Simulation summary

When rhombohedral Na2Nb2O3Se3 [R3, no. 146] is calculated with HSE06, the computed electronic band gap is 1.27 eV.

Measurements on CdTe (F-43m) find a band gap of 1.44 eV. We ran HSE06 on zinc-blende cadmium(II) telluride and found that its computed electronic band gap is 1.46 eV.

When tetragonal In2GaAlN4 [I-4, no. 82] is calculated with HSE06@PBE, the computed electronic band gap is 1.88 eV.

We ran PW91 on RuCuAl4 [I422] (-0.5% uniaxial strain along [110]) and found that its computed electronic band gap is 0.00 eV.

We ran LDA on CuAl5 [P-3m1] (-4.5% uniaxial strain along [0001]) and found that its computed electronic band gap is 0.00 eV.

When rhombohedral CuGaCr2Se6 [R3, no. 146] (+1% uniaxial strain along [0001]) is calculated with HSEsol, the computed electronic band gap is 0.00 eV.

When cubic NbRu2Al [Fm-3m, no. 225] (at 3 GPa) is calculated with RPBE, the computed electronic band gap is 0.00 eV.

Experiment gives unstrained PbHfO3 (perovskite, Pbam) a band gap of 3.4 eV (optical measurement). When rhombohedral lead hafnium oxide (PbHfO3) [R3m, no. 160] (-1% biaxial strain in the (0001) plane) is calculated with r2SCAN, the computed electronic band gap is 3.45 eV.

When tetragonal Pb2AlTaO6 [P4/mmm, no. 123] is calculated with PBE0, the computed electronic band gap is 3.27 eV.

We ran HSE06@PBE on GeSi5N8 [Pm] and found that its computed electronic band gap is 5.71 eV.

We ran GW (G0W0@PBE) on PbMgFeH6 [F-43m] and found that its computed electronic band gap is 1.26 eV.

Experimentally, HfS2 (P-3m1) has a band gap of 1.96 eV (n-type). When cubic hafnium(IV) sulfide (HfS2) [Fm-3m, no. 225] is calculated with RPBE, the computed electronic band gap is 0.00 eV.

When trigonal InGaAlP3 [P3m1, no. 156] is calculated with GW (G0W0@PBE), the computed electronic band gap is 1.84 eV.

We ran HSE06 on monoclinic Sc3InGa2N6 [C2/c, no. 15] and found that its computed electronic band gap is 2.75 eV.

Experimentally, CdCl2 (R-3m) has a band gap of 6.4 eV (single crystal, near-normal-incidence reflectance). When hexagonal cadmium dichloride (CdCl2) [P63mc, no. 186] is calculated with PBE+D3+SOC, the computed electronic band gap is 3.53 eV.

When orthorhombic WMoN2 [Pmm2, no. 25] (+1.5% uniaxial strain along [100]) is calculated with PBE, the computed electronic band gap is 0.00 eV.

When tetragonal WMoO6 [P4mm, no. 99] is calculated with HSE06@PBE, the computed electronic band gap is 1.83 eV.

Experiment gives unstrained SiC (zincblende, F-43m) a band gap of 2.42 eV (300 K, indirect). We ran GW (G0W0@PBE) on 3C-carborundum (-3% biaxial strain in the (110) plane) and found that its computed electronic band gap is 1.69 eV.

We ran r2SCAN+D3(BJ)-ATM on monoclinic HfPt2S6 [C2/m, no. 12] and found that its computed electronic band gap is 0.99 eV.

When WMo3Se8 [P-6m2] is calculated with MS2, the computed electronic band gap is 0.93 eV.

In the lab, HfO2 (monoclinic, P21/c) shows a band gap of 5.7 eV. We ran PBE0 on HfO2 [Pbcn] and found that its computed electronic band gap is 7.20 eV.

When tetragonal Ca2SbTaO6 [I4/m, no. 87] (at 2 GPa) is calculated with HSE03, the computed electronic band gap is 2.37 eV.

We ran RPBE on Ga3SbS4 [I4/mmm] (-4.5% biaxial strain in the (001) plane, other dimensions held) and found that its computed electronic band gap is 0.00 eV.

When trigonal Mo2WO9 [P-3m1, no. 164] is calculated with HSE06, the computed electronic band gap is 1.08 eV.

We ran PBE on monoclinic CoPdNi2Ge4 [Pm, no. 6] (-2.4% biaxial strain in the (001) plane) and found that its computed electronic band gap is 0.00 eV.

We ran PBE on tetragonal Co5Ge2Si3 [P4/mmm, no. 123] (+0.5% biaxial strain in the (001) plane) and found that its computed electronic band gap is 0.00 eV.

We ran PBEsol on rhombohedral VCoNiSi3 [R3m, no. 160] (+1.2% uniaxial strain along [0001]) and found that its computed electronic band gap is 0.00 eV.

We ran PBE on a sheet of MoS2 (+3.6% biaxial strain in its plane) and found that its computed electronic band gap is 0.89 eV.

We ran LDA on orthorhombic BaTaNb2O6 [Amm2, no. 38] and found that its computed electronic band gap is 0.00 eV.

We ran vdW-DF-C09 on hexagonal SrGaSn [P63/mmc, no. 194] and found that its computed electronic band gap is 0.00 eV.

We ran PBE0@PBE on monoclinic LiGaSiO4 [C2/m, no. 12] (at 4 GPa) and found that its computed electronic band gap is 6.44 eV.

When trigonal Mo2NbN3 [P-3m1, no. 164] is calculated with PBEsol, the computed electronic band gap is 0.00 eV.